Calculated properties

compound	symmetry	system	measured	functional	remark	result
cubic AlO₄V	F4̄3m, No. 216	-	-	SCAN+rVV10	doubtful	hole effective mass mh* harmonically averaged over directions 1.796 m_0
rhombohedral Au₂Ba₃P₃Pt	R32, No. 155	-	-	SCAN+rVV10	-	mean density of states in a window of roughly ±0.2 eV centred on EF 0.154 states/eV per atom
tetragonal Au₄Hf	I4/m, No. 87	+1% [001] uniaxial strain	-	LDA	-	average volume per atom 17.0 A^3/atom
PbHg3SeTe3	R3m	-	-	LDA	without LO-TO splitting	ω_max(Γ) 160 cm^-1
tetragonal AgAu₂In	I4̄m2, No. 119	-	-	HSE06	-	mean density of states in a window of roughly ±0.2 eV centred on EF 0.251 states/eV per atom; Fermi-surface average of vF 12.49 10⁵ m/s
cubic OSnZr₃	Pm3̄m, No. 221	-	-	r2SCAN	-	mean density of states in a window of roughly ±0.2 eV centred on EF 1.349 states/eV per atom
MgTiAuCu	F-43m	-	-	PET-MAD-S 1.6 (machine-learned potential)	without LO-TO splitting	ω_max(Γ) 275 cm^-1
orthorhombic CuO₂Sc	Pna2₁, No. 33	-	CuO2Sc (P63/mmc): volume = 12.78 Å³/atom (200 K, diffraction)	PBEsol	-	average volume per atom 11.3 A^3/atom
tetragonal Al₂GaInP₄	P4̄m2, No. 115	-	-	r2SCAN	-	enthalpy of formation -0.58 eV/atom
tetragonal AuCuIn₂Te₄	I4̄, No. 82	-	-	PBEsol	-	calculated energy gap 0.00 eV
hexagonal Ca₃Na₃P₂Sb	P6̄2m, No. 189	in the Na₃Sr₃P₂Sb lattice	-	r2SCAN	doubtful	average high-frequency dielectric constant 7.736; long-wavelength refractive index n∞ averaged over polarisation directions 2.781
B2 CuPd	Pm3̄m, No. 221	-	-	rSCAN	-	Fermi-surface average of vF 3.420 10⁵ m/s
hexagonal S₂Te₂TiW	P6̄m2, No. 187	+1% [112̄0] uniaxial strain	-	HSE06	doubtful: the cells may be in different spin or electronic states, so their differences needn't come from the stated change	net spin moment 0.00 μB per atom
trigonal Al₅InSb₆	P3m1, No. 156	-	-	HSE06	-	enthalpy of formation -0.26 eV/atom
ZnSc2In	Pmmm	-	-	HSE12s	without LO-TO splitting	ω_max(Γ) 233 cm^-1
rhombohedral Hg₄MgS₅	R3m, No. 160	-	-	r2SCAN	doubtful: the gap is so narrow that the bands may be inverted	electron effective mass 0.04 m_0
trigonal AlNi₂Si₂	P3̄m1, No. 164	-	-	rMS-RPBEl	-	mean density of states in a window of roughly ±0.2 eV centred on EF 0.261 states/eV per atom
Rb4AlGa3Si2Ge2	Imm2	+0.8% uniaxial strain along [001]	-	r²SCAN50	doubtful: the k-mesh, or the interpolation on it, may be too coarse	calculated Eg^dir 2.264 eV
hexagonal BrF₂Na	P6₃/mmc, No. 194	-	-	HSE06	-	calculated Eg^dir 3.173 eV
tetragonal MgS₅Zn₄	I4̄m2, No. 119	-	-	SCAN	-	calculated energy gap 2.85 eV
monoclinic Al₂O₄Sr	P2₁/m, No. 11	-	-	SevenNet-0 (machine-learned potential)	-	Debye temperature (elastic) 616.3 K
tetragonal Ag₂Zr	I4/mmm, No. 139	-	-	optB88-vdW	without LO-TO splitting	ω_max(Γ) 178 cm^-1
tetragonal AsFrNa₂S₄	I4̄2m, No. 121	(100) biaxial strain, ε = +2.25%	-	r²SCANh	-	calculated energy gap 3.18 eV
orthorhombic AgPS	Pnma, No. 62	-	-	PET-OMat-S (machine-learned potential)	-	GH 18.53 GPa; E_VRH 49.74 GPa; νH 0.342; polycrystalline longitudinal elastic wave velocity vl 4.166 km/s; polycrystalline transverse sound velocity 2.042 km/s; Debye temperature (elastic) 246.4 K